DFT results

At the PBEsol level, TaV5 in #65 shows a B_0 of 196 GPa. According to LDA, Al2NP in #31 has a calculated smallest direct gap of 0.195 eV. At the r2SCAN level, Br4ORbV in #5 shows a Hill shear modulus of 5.24 GPa, an E_VRH of 13.26 GPa, a polycrystalline Poisson's ratio ν (Hill average) of 0.265, a speed of sound (longitudinal, polycrystalline) of 2.087 km/s, a polycrystalline shear wave velocity of 1.180 km/s and a θ_D from the mean sound velocity of 126.1 K. At the HSE06 level, AuBa2Cu2 in #166 (on the lattice of Ba2RhCu2) shows a density of states within about 0.2 eV of the Fermi energy of 0.562 states/eV per atom. At the TASK level, Co4Fe3Ge in #123 (at 8 GPa) shows a magnetic moment per atom of 1.99 μB/atom. According to HSE06, Al3CuSn2Y3 in #189 has a wavenumber of the lowest-lying optical phonon at the Brillouin zone centre (negative if imaginary) of 90.68 1/cm. At the HSE06 level, B2 GaRh in #221 (remark: without LO-TO splitting) shows a top zone-centre optical mode of 189 1/cm. At the PBEsol level, silicon ditelluride in #43 shows a V/N of 37.2 Å^3/atom. At the r2SCANh level, NbRbSe3 in #36 (+1% biaxial strain in the (001) plane) shows a calculated bandgap of 0.58 eV. At the LDA level, Tl2ZnGeS4 in I-42m (remark: without LO-TO splitting) shows a top zone-centre optical mode of 384 1/cm. At the PET-OMAD-S (machine-learned potential) level, MoNbV2 in #216 shows a V/N of 14.7 Å^3/atom. At the r2SCAN+rVV10 level, 2H-WTe2 in P63/mmc shows a total energy with respect to the R3m structure of -4.67 meV per atom. According to HSE06, dicobalt silicide in #194 has a calculated bandgap of 0.00 eV. When Co2Si (Pnma) is measured, the band gap is 0 eV (metallic, no gap). According to PET-OMat-S (machine-learned potential), CuGaN2Ti4 in #187 has a Hill shear modulus of 81.74 GPa, an E_VRH of 206.8 GPa, an elastic tensor component C11 of 270.1 GPa, an elastic tensor component C12 of 82.46 GPa, an elastic tensor component C13 of 91.72 GPa and an elastic tensor component C33 of 246.9 GPa. At the PBEsol level, C2GePb5 in #156 (remark: without LO-TO splitting) shows a top zone-centre optical mode of 678 1/cm. According to PBEsol0, CuO2Rh in #12 has a calculated bandgap of 3.02 eV. In the lab, CuO2Rh (3-layer polytype, R-3m) shows a band gap of 1.9 eV (powder, absorption edge in diffuse reflectance). According to optB88-vdW, rhombohedral graphite (C) in R-3m has a V/N of 8.8 Å^3/atom. In the lab, C (R-3m) shows a volume of 8.74 Å³/atom (diffraction). At the r2SCAN level, MgHg3TeSe3 in Cm shows an avg. NN distance at the Mg site (4 neighbors) of 2.635 angstrom. According to HSE06, GaAl3As3Sb in P3m1 (-2.4% biaxial strain in the (0001) plane) has a calculated bandgap of 1.00 eV. At the LDA (VWN) level, CaPtAuIn in R3m (on the lattice of SrPtAuIn) shows a density of states within about 0.2 eV of the Fermi energy of 0.473 states/eV per atom and a Fermi-surface average of v_F of 7.179 10⁵ m/s. According to CHGNet 0.3.0 (machine-learned potential), D019 Co3W in #194 (remark: without LO-TO splitting) has a top zone-centre optical mode of 204 1/cm. At the PET-OMat-S (machine-learned potential) level, LaCuSi in P63/mmc (-4.5% uniaxial strain along [11-20], other dimensions held) shows a wavenumber of the lowest-lying optical phonon at the Brillouin zone centre (negative if imaginary) of 71.38 1/cm. At the HSE06 level, BaRu2Sb2 in #139 shows a wavenumber of the lowest-lying optical phonon at the Brillouin zone centre (negative if imaginary) of 88.70 1/cm. At the HSE06 level, Rb2LiAsF6 in Fm-3m (remark: doubtful: it includes the strain energy of another functional's geometry) shows an enthalpy of formation of -2.57 eV atom⁻¹.